Simulation summary

When CuGaO2 (R-3m) is measured, the band gap is 2.55 eV (powder, optical absorption) and the density is 6.034 g/cm³ (X-ray). When CuGaO2 (Pna21) is measured, the optical gap is 1.47 eV (at an unstated temperature, by diffuse reflectance, on a powder). At the HSE level, delafossite copper(I) gallium oxide shows a calculated lowest direct bandgap of 3.80 eV, a calculated band gap including spin-orbit coupling of 2.42 eV, a density of 6.25 g/cm3 and an energy relative to competing phases of -20 meV/atom.
At the r2SCANh level, SrGeSe2 in Pmc2_1, #26 shows a calculated lowest direct bandgap of 1.34 eV, a calculated band gap including spin-orbit coupling of 1.24 eV, a density of 5.03 g/cm3 and an energy relative to competing phases of 60 meV/atom.
According to HSE, Cu2BeSiTe4 in I-42m, #121 has a calculated lowest direct bandgap of 1.06 eV.
At the B3LYP level, cadmium carbodiimide (CdCN2) in R-3m, #166 shows a calculated lowest direct bandgap of 3.89 eV, a density of 4.60 g/cm3 and an energy relative to competing phases of 87 meV/atom.
At the HSE level, Ca(OTf)2 (CaC2S2O6F6) in R-3, #148 shows a calculated lowest direct bandgap of 8.72 eV.
According to HSE, Ba2Zr7O16 in R-3, #148 has a calculated lowest direct bandgap of 5.67 eV.
According to HSE, LiSnF5 in C2/c has a calculated lowest direct bandgap of 7.26 eV.
At the HSE level, Sr2TmTaO6 in P2_1/c, #14 (remark: 4f levels left out) shows a calculated lowest direct bandgap of 5.55 eV and a calculated band gap including spin-orbit coupling of 5.42 eV.
According to HSE, Ba4SiAs4 in P-43n, #218 has a calculated lowest direct bandgap of 1.61 eV.
According to HSE, Tl2Mn2O7 in Fd-3m, #227 has a calculated lowest direct bandgap of 1.89 eV, a density of 8.75 g/cm3 and an energy relative to competing phases of -8 meV/atom.
According to HSE, Cu2TcI6 in R-3, #148 has a calculated lowest direct bandgap of 1.22 eV.
In the lab, In4Sn3O12 (R-3) shows an optical gap of 3.5 eV (rough estimate from transmission spectrum, degenerate n-type sputtered film, optical transmission). At the r²SCAN level, In4Sn3O12 in P-1, #2 shows a calculated lowest direct bandgap of 1.82 eV.
At the r2SCANh level, RaSr7Cu16Si8Se32 in I222, #23 shows a calculated lowest direct bandgap of 1.98 eV, a density of 5.00 g/cm3 and an energy relative to competing phases of 28 meV/atom.
At the HSE level, Ba2SnTe5 in Pnma, #62 shows a calculated lowest direct bandgap of 0.20 eV.
At the HSE level, Cd3Te2S in P3m1, #156 shows a calculated lowest direct bandgap of 0.99 eV and a calculated band gap including spin-orbit coupling of 0.69 eV.
At the HSE level, calcium hafnium sulfide (CaHfS3) in Pnma, #62 shows a calculated lowest direct bandgap of 2.34 eV and a calculated band gap including spin-orbit coupling of 2.28 eV.
At the HSE level, Bi2(SeO3)2(SeO4) in C2/c shows a calculated lowest direct bandgap of 5.11 eV.
At the HSE06+D3 level, Cu2CdSiSe3S in Cm, #8 shows a calculated lowest direct bandgap of 1.85 eV, a calculated band gap including spin-orbit coupling of 1.80 eV, a density of 5.34 g/cm3 and an energy relative to competing phases of 3 meV/atom.
According to HSE, HgGeN2 in Pna2_1, #33 has a calculated lowest direct bandgap of 1.22 eV, a density of 9.33 g/cm3 and an energy relative to competing phases of 419 meV/atom.
When La4Ti3O12 (R-3) is measured, the band gap is 3.95 eV (powder, diffuse reflectance onset). According to r2SCAN+U, La4Ti3O12 in R-3, #148 has a calculated lowest direct bandgap of 3.53 eV.
At the HSEsol level, BiScO4 in P2/c, #13 shows a calculated lowest direct bandgap of 2.92 eV, a calculated band gap including spin-orbit coupling of 2.94 eV, a density of 7.21 g/cm3 and an energy relative to competing phases of 32 meV/atom.
According to HSE, Cu2ZnSnTe2Se2 in C2, #5 has a calculated lowest direct bandgap of 0.60 eV.
When Nd2S3 (γ, Th3P4-defect structure, I-43d) is measured, the optical gap is 3.0 eV (approximate, optical absorption). At the HSE level, orthorhombic dineodymium trisulfide (remark: 4f levels left out) shows a calculated lowest direct bandgap of 1.50 eV.
According to HSE, Cu2HgSiSe3S in Cm, #8 has a calculated lowest direct bandgap of 1.08 eV and a calculated band gap including spin-orbit coupling of 1.05 eV.